First-principles data

Within evGW0, MgZn3Te4 (I-42m) is found to have a calculated E_gap of 2.9 eV. As measured, MgZn3Te4 (alloy, F-43m) has a band gap of 2.4 eV (UV-vis-NIR transmittance). TbRhIn intermetallic (P-62m, hexagonal) was studied in r²SCAN, where its crystal density equals 9.87 g/cc, its signed distance to the hull of all other phases (positive above) equals 6 meV/atom and its N(EF) equals 0.60 per eV per atom. Zr3Rh3Al (Cmcm) was studied in r²SCAN, where its crystal density equals 8.02 g/cc, its signed distance to the hull of all other phases (positive above) equals 60 meV/atom, its E_coh per atom equals 6.11 eV/atom and its N(EF) equals 0.70 per eV per atom. niobium nickel boride (NbNi2B2) (C2/m, monoclinic) was studied in r²SCAN, where its average volume per atom equals 10 Å³/atom. scandium gallium antimonide (Sc10Ga3Sb3) (P-62m, hexagonal) (gap: HSE06, wavelength: 365, period: 100, width: 30, height: 150) was studied in PBEsol, with independent particles, where its refractive index n of the film at 365 nm equals 2.66 and its Im(ñ) of the film at 365 nm equals 1.86. Within r²SCAN, the (211) surface of MgZnGa2 (Pnma) is found to have a workfunction of 4.1 eV. alpha-NaFeO2 (R-3m) was studied in r2SCAN+U, where its phonon mean free path at 50% cumulative lattice thermal conductivity at 300 K (BTE, r2SCAN+U) equals 20.0 nm and its 4-phonon to total scattering rate ratio τ_4ph⁻¹/τ_tot⁻¹ for heat-carrying modes (phonon BTE, r2SCAN+U, 300 K) equals 6.7 %. zirconium tin nitride (Zr5Sn3N) (P63/mcm, hexagonal) was studied in r²SCAN, where its crystal density equals 7.67 g/cc, its signed distance to the hull of all other phases (positive above) equals -14 meV/atom, its E_coh per atom equals 5.73 eV/atom and its N(EF) equals 0.50 per eV per atom. Within HSE, indium gallium oxide (InGa3O6) (Cm, monoclinic) is found to have a formation energy from the elements of -1.9 eV/atom. Within r²SCAN, the (0001) surface plane of cesium neodymium oxide (CsNdO2) (P63/mmc, hexagonal) is found to have a specific surface energy of 0.4 J/m2. vanadium molybdenum oxide (V3MoO6) (R32, rhombohedral) was studied in r2SCAN+rVV10, where its G equals 84 GPa and its Young's modulus equals 224 GPa. Ti5Mo3 (C2/m) was studied in r2SCAN+rVV10, where its formation energy from the elements equals 0.0 eV/atom. Within AMSET without the carriers' screening of phonons (r2SCAN's bands fitted to HSE06's, with spin-orbit coupling), AlNOZn (Pmc21, orthorhombic) is found to have a hole mobility at 300 K (AMSET) of 34 cm²/(V s), a p-type PF_max (AMSET, 300 K) of 6.4 μW/(cm K²), a Seebeck coefficient calculated with AMSET at 300 K and a hole concentration of 10¹⁹ cm⁻³ of 377 μV/K, a peak p-type ZT at 300 K with an assumed lattice thermal conductivity of 0.18, a μh (AMSET, 300 K, second-best axis) of 11 cm²/(V s) and a hole POP scattering rate at 300 K (undoped crystal) of 36.9 per ps. Within r²SCAN, TiNi6Cu intermetallic (P4/mmm, tetragonal) is found to have a spin polarization of the current (negative for minority spin) of -4 %, a minimum directional plasma frequency of 3.77 eV, a largest principal value of the plasma frequency tensor of 4.14 eV, a ρλ figure of merit of 10.8 10⁻¹⁶ Ω m², a best-axis ρλ product of 9.2 10⁻¹⁶ Ω m² and a ρ × λ (worst-case axis) of 11.8 10⁻¹⁶ Ω m². Within HSE, O4SiZn2 (I-42d, tetragonal) is found to have an average volume per atom of 11 Å³/atom. As measured, O4SiZn2 (R-3) has a volume of 12.42 Å³/atom (diffraction). Within AMSET without the carriers' screening of phonons (r2SCAN's bands fitted to HSE06's, with spin-orbit coupling), thallium copper tin telluride (Tl2Cu2SnTe4) (Fmm2, orthorhombic) is found to have an electron mobility at 900 K (AMSET) of 20 cm²/(V s), a (S²σ)_max (n-type, T = 900 K, AMSET) of 16.1 μW/(cm K²), a Seebeck coefficient calculated with AMSET at 900 K and an electron concentration of 10¹⁹ cm⁻³ of -372 μV/K, a zT_max (n-type, 900 K, assumed κ_lat) of 0.85, an AMSET electron mobility along the second-best axis at 900 K of 20 cm²/(V s) and a Fröhlich scattering rate for electrons in the pristine material at 900 K of 200.8 per ps.